C8H4N4O2Pb (C2221): calculated and measured properties

Volume. Calculations give 11.53 Å³/atom with r2SCAN+rVV10. Experiment gives 12.18 Å³/atom (296 K, diffraction).